Simulation summary

When YbP (Fm-3m) is measured, the bulk modulus is 104 GPa (295 K, synchrotron powder X-ray diffraction under pressure). At the vdW-DF2 level, rock-salt YbP shows a bulk elastic modulus of 60 GPa.
As measured, Pb2MnO4 (P-421c) has a = 12.773, c = 5.142 Å (diffraction). At the BLYP level, Pb2MnO4 (P-421c) shows a length of lattice vector a of 13.356 angstrom and a unit-cell edge length c of 5.277 angstrom.
In experiments on CsCl (Pm-3m), the refractive index is 1.6418 (at 589 nm). At the B3LYP level, α-CsCl (Pm-3m) (remark: of the electrons alone, at long wavelengths) shows a RI of 1.59 and a birefringence Δn of 0.000.
Experiment gives Na2Te (Fm-3m) a volume of 32.42 Å³/atom (diffraction). At the BLYP level, Na2Te (Fm-3m) shows an average volume per atom of 34 A^3/atom.
As measured, NiSi (Pnma) has a formation enthalpy of -0.442 eV/atom (298 K). According to rev-vdW-DF2, B31 NiSi has a formation energy of -0.5 eV/atom.
According to PET-OMATPES (a learned potential that was trained on r2SCAN), at its own relaxed structure and not DFT's, NbCo3 (P63mc) has an average volume per atom of 13 A^3/atom.
In the lab, Mg3Al2Si3O12 (Ia-3d) shows a shear modulus of 90 GPa (garnet, 298 K), a Poisson's ratio of 0.274 (295 K, Voigt-Reuss-Hill average of measured elastic constants), a C11 of 296.2 GPa (garnet, Brillouin scattering) and a C12 of 117 GPa (pyrope, garnet, single crystal, 298 K). According to r2SCAN+rVV10, pyrope (Mg3Al2Si3O12) has an isotropic shear modulus of 96.2 GPa, an isotropic modulus of elasticity E of 245 GPa, an aggregate Poisson's ratio of 0.272, a second-order elastic constant C11 of 308 GPa, a second-order elastic constant C12 of 114 GPa and a second-order elastic constant C13 of 114 GPa.
In the lab, Ag2WO4 (Fd-3m) shows a = 9.335 Å (powder X-ray diffraction). At the PBE+U level, γ-Ag2WO4 (Fd-3m) shows a length of lattice vector a of 9.497 angstrom.
According to RPBE, K3NaSn3Se8 (P4/nbm) has a formation energy of -0.8 eV/atom.
When NbO2 (I41/a) is measured, the C33 is 388 GPa (low-temperature phase (distorted rutile), single crystal, low temperature), the C44 is 94 GPa (low-temperature phase (distorted rutile), single crystal, low temperature) and the C66 is 57 GPa (295 K, ultrasonic velocities). At the HSE06+D3 level, α-NbO2 (I41/a) shows a second-order elastic constant C33 of 432 GPa, a second-order elastic constant C44 of 94.3 GPa and a second-order elastic constant C66 of 55.6 GPa.
Experiment gives RuSe2 (Pa-3) a formation enthalpy of -160 kJ/mol, or -0.56 eV per atom (at 298 K, from decomposition pressures). At the optB88-vdW level, RuSe2 (Pa-3) shows a formation energy of -0.4 eV/atom.
Experimentally, TiAu (Pm-3m) has a volume of 17.23 Å³/atom (diffraction). At the HSE06 level, B11 TiAu shows an average volume per atom of 17 A^3/atom.
At the r2SCAN+U+rVV10 level, Cs2CuCl4 (Pnma) shows a spin magnetic moment of Cu of 0.60 μ_B.
Experimentally, NaVSi2O6 (C2/c) has a volume of 10.67 Å³/atom (diffraction). According to SCAN, NaVSi2O6 (C2/c) has an average volume per atom of 11 A^3/atom.
Experiment gives NaSbS2 (alloy, Fm-3m) a smallest direct gap of 2.0 eV (film, optical absorption). At the r2SCANh level, monoclinic NaSbS2 (C2/c) (on the r2SCAN structure) shows a calculated min. direct gap of 1.68 eV.
At the rev-vdW-DF2 level, Zr5Ge3 (P63/mcm) shows an average volume per atom of 20 A^3/atom.
In the lab, BeO (P63mc) shows a C33 of 494 GPa (bromellite, 298 K), a C44 of 153 GPa (bromellite, 298 K) and a C66 of 167 GPa (hexagonal). According to revPBE, alpha-BeO has a second-order elastic constant C33 of 443 GPa, a second-order elastic constant C44 of 134 GPa and a second-order elastic constant C66 of 151 GPa.
At the r2SCAN-L level, AlB2-type MgB2 (remark: the same as without the splitting, since it is a metal in r²SCAN-L) shows a highest Γ-point phonon frequency including LO-TO splitting of 693 1/cm.
In the lab, GaAsO4 (P3121) shows a C33 of 103.5 GPa (single crystal, Brillouin spectroscopy), a C44 of 30.7 GPa (single crystal, Brillouin spectroscopy) and a C66 of 19.2 GPa (experiment quoted from Cambon et al.). According to rev-vdW-DF2, quartz-type GaAsO4 has a second-order elastic constant C33 of 95.9 GPa, a second-order elastic constant C44 of 26.0 GPa and a second-order elastic constant C66 of 15.8 GPa.
As measured, NiSO4·H2O (C2/c) has a volume of 9.50 Å³/atom (diffraction). At the B3LYP level, NiSO4·H2O (C2/c) shows an average volume per atom of 10 A^3/atom.
According to revPBE, farringtonite Mg3(PO4)2 (P21/c) has a calculated energy band gap of 5.2 eV.
In the lab, CrO2 (P42/mnm) shows a saturation moment per atom of 0.667 μB (rutile). According to revTPSS, rutile-type CrO2 has a net magnetic moment μ of 0.7 Bohr magnetons per atom.
In experiments on In2O3 (Ia-3), the band gap is 2.8 eV (cubic, direct). At the HSE06 level, bixbyite In2O3 (Ia-3) shows a calculated min. direct gap of 2.67 eV.
Measurements on Na2Ti2Sb2O (I4/mmm) find a volume of 20.40 Å³/atom (diffraction). According to r2SCAN, Na2Ti2Sb2O (I4/mmm) has an average volume per atom of 20 A^3/atom.